compound  space group  case  theory  remark  atomic volume [Å³/atom]  experiment
Al2In4P5As  No. 156  +0.8% biaxial strain in the (0001) plane  DFT (PBEsol)  -  24.4  -
Pd3Ni3GeSi5  P4mm  -  PET-OMat-S (machine-learned potential)  -  13.3  -
CoAgAl6  P-6m2  -  DFT (PBEsol)  -  15.6  -
InGaAl4Bi2Sb4  Cm  -  PET-OMAD-S (machine-learned potential)  -  30.8  -
CdK2Cl4  No. 12  -  SevenNet-0+D3(BJ) (machine-learned potential)  -  27.1  -
CdPbTeSe  No. 123  -  PBEsol+D3(BJ)  -  27.0  -
Sr2OTe  No. 129  at 6 GPa  HSE06 hybrid DFT  -  24.6  -
In3AlB8  P6/mmm  -  r2SCAN meta-GGA  -  11.5  -
trirutile Bi2MgO6  -  -1% biaxial strain in the (001) plane  MACE-MPA-0 (machine-learned potential)  -  13.2  -
C4H8N3O4P  No. 1  at 3 GPa  r2SCAN+D3(BJ)  -  8.2  C4H8N3O4P (P1) at ambient pressure: volume = 9.61 Å³/atom (293 K, diffraction)
NbLi3S2Se2  No. 9  Cc order with 67% unlike pairs  HSE06 hybrid DFT  -  29.4  -
Cr2Pt3  I4/mmm  -  r2SCAN meta-GGA  doubtful: it relaxed to a cell whose proportions differ from the given one's by over 8%  14.9  -
ReNb2ZrS8  No. 156  -  GFN1-xTB (tight binding)  doubtful: it relaxed to a cell whose proportions differ from the given one's by over 8%  18.0  -
Sn2HfGeO8  No. 65  -  MS1  -  11.6  -
cubic Hf3N4  -  +1.5% biaxial strain in the (110) plane  rMS-RPBEl  -  10.9  unstrained Hf3N4 (I-43d): volume = 10.75 Å³/atom (diffraction)
Au8TaZr  No. 65  -  MACE-MPA-0 (machine-learned potential)  -  18.4  -
PuSb  P63/mmc  -  DFT (PBEsol)  -  30.0  PuSb (Fm-3m): volume = 30.39 Å³/atom (diffraction)
Mn2Li14O9  No. 147  -  HISS  -  9.2  -
W2Ca2N5  No. 12  -  r2SCAN meta-GGA  -  14.6  -
KSbTe2  R3m  -  r2SCAN meta-GGA  -  36.1  -
Ba4Mg3Li  P4/mmm  -  r2SCAN+SOC  -  42.6  -
IrAgCo4  No. 123  -  mBEEF  -  12.7  -
TiZr2S5Se  Cm  -0.75% biaxial strain in the (001) plane  r2SCAN+D3(BJ)  -  21.8  -
Cu3SbS4  No. 215  P-42m order  r2SCAN meta-GGA  doubtful: a label or description may not fit the structure that was computed  19.4  Cu3SbS4 (I-42m): volume = 19.55 Å³/atom (diffraction)
Cu3Au4Co  No. 156  -  PET-OMat-S (machine-learned potential)  -  15.1  -
Zn2RbCl5  No. 5  -  PET-MAD-S 1.6 (machine-learned potential)  -  28.0  -
VGaMn3Se8  No. 160  +0.5% biaxial strain in the (0001) plane  MACE-MPA-0 (machine-learned potential)  -  21.6  -
LiICl2  No. 194  at 1 GPa  DFT (PBEsol)  -  25.2  -
Co3Ti5  No. 123  -  r2SCAN meta-GGA  -  14.2  -
Ga2Mn2Y  No. 139  -  MACE-MPA-0 (machine-learned potential)  not the ground state  17.8  -
LiO2  P42/mnm  -  MACE-MPA-0 (machine-learned potential)  doubtful: it relaxed to a cell whose proportions differ from the given one's by over 8%  10.1  LiO2 (Fm-3m): volume = 8.59 Å³/atom (diffraction)
BaBi2O6  C2/c  -  DFT (PBEsol)  doubtful: it relaxed to a cell whose proportions differ from the given one's by over 8%  17.3  -